Simulation summary

formula; space group; case; experiment; functional; remark; volume [Å^3/atom]
Rh-Cu-Ni-Al compound Rh2CuNiAl2; Fmm2, orthorhombic; -; -; DFT (PBEsol); -; 15.1
D03 Fe3Al; -; +1.5% uniaxial strain parallel to [110]; -; MS-B86bl; doubtful: the cells may differ in a second way, such as a distortion that only some of them made, so their differences needn't come from the stated change; 11.8
Ta-V-W-Mn compound Ta4VWMn2; P4/mmm, tetragonal; biaxial ε∥ = +2%, (001) plane; -; r2SCAN meta-GGA; -; 15.6
TlKS; Pnma; -; -; DFT (PBEsol); -; 29.1
Ru-Rh-Ni-Al compound Ru2RhNiAl4; P4mm, tetragonal; -; -; MACE-MPA-0 (machine-learned potential); -; 13.2
SrCa3MgIn3; R-3m; R-3m order with 25% unlike pairs; -; r2SCAN meta-GGA; -; 30.0
Pd6AlSb (palladium aluminum antimonide); Cmmm, orthorhombic; -; -; DFT (PBEsol); doubtful: it relaxed to a cell whose proportions differ from the given one's by over 8%; 15.0
β-MoNi4; -; biaxial ε∥ = -1%, (110) plane; unstrained MoNi4 (I4/m): volume = 11.66 Å³/atom (diffraction); r2SCAN meta-GGA; -; 11.2
Ag-Pd-Al compound Ag2PdAl3; P3m1, trigonal; -; -; EAM (force field); doubtful: it relaxed to a cell whose proportions differ from the given one's by over 8%; 16.5
SrGa2AsPO7; R3; -; -; SevenNet-0+D3(BJ) (machine-learned potential); -; 15.9
Bi9Se4S2; P-1; -; -; r2SCAN meta-GGA; -; 31.3
Pt-In compound Pt2In3; P-3m1, trigonal; -1% uniaxial strain parallel to [11-20]; -; DFT (PBEsol); -; 19.7
As2NbTe3; P-3m1, trigonal; -; -; DFT-LDA; -; 24.5
Ta2SnS6 (tantalum tin sulfide); P1, triclinic; P1 configuration; -; rVV10; -; 23.7
HfTiCo2Ge4 (hafnium titanium cobalt germanide); P4mm, tetragonal; -; -; MACE-MPA-0 (machine-learned potential); -; 15.3
BaPdSiGe2; I4mm, tetragonal; -; -; PET-OMAD-S (machine-learned potential); -; 20.5
Ca2MgGeN; P4/mmm; -; -; r2SCAN meta-GGA; -; 19.7
CH6BF4N3; R3m; -; volume = 9.73 Å³/atom (diffraction); r²SCAN+D3(BJ); -; 8.8
HfNb4CN4; R3m, rhombohedral; -; -; MACE-MPA-0 (machine-learned potential); -; 11.3
Ba-Zn-Pb compound BaZnPb2; I4/mmm, tetragonal; +1.5% uniaxial strain parallel to [110]; -; MACE-MPA-0 (machine-learned potential); -; 31.4
TaSbRh6; P4/mmm, tetragonal; -1.2% uniaxial strain parallel to [110]; -; r2SCAN meta-GGA; -; 14.7
CdO (cadmium oxide); P63mc, hexagonal; at p = 4 GPa; CdO (Fm-3m) at ambient pressure: volume = 12.95 Å³/atom (diffraction); DFT (PBEsol); -; 15.8
PdSn6; P4/mmm; -; -; LDA+SOC; -; 24.1
RuGe2 (ruthenium germanide); P4/mmm, tetragonal; -; -; r2SCAN meta-GGA; -; 16.1